Calculated properties

formula	space group	case	theory	volume per atom [Å^3/atom]	observed
BaCuSiTe3	Pc	-	r2SCAN meta-GGA	32	-
Li₂RuO₃	#12	-	r2SCAN meta-GGA	9	-
CeCu₄Ga₄Al₄	#139	-	r2SCAN meta-GGA	15	-
orthorhombic CaGeO₃ perovskite	-	-	HSE06 hybrid DFT	10	volume = 10.32 Å³/atom (diffraction)
Sc₂Ni₂In	#127	-	r2SCAN meta-GGA	17	-
Zr₂MoRu	#225	-	r2SCAN meta-GGA	18	-
BaPt	P63/mmc	-	r²SCAN+rVV10	30	volume = 30.01 Å³/atom (293 K, diffraction)
Mg2Al2S5	P-3m1	-	r2SCAN meta-GGA	20	-
AuSCl	#14	-	rev-vdW-DF2	25	-
NdMgBi₂	#129	spin-restricted	r²SCAN+rVV10	29	-
Ta₄CoC₂	#63	-	revTPSS	13	-
PmTiO₃Cl	#12	-	HSE06 hybrid DFT	16	-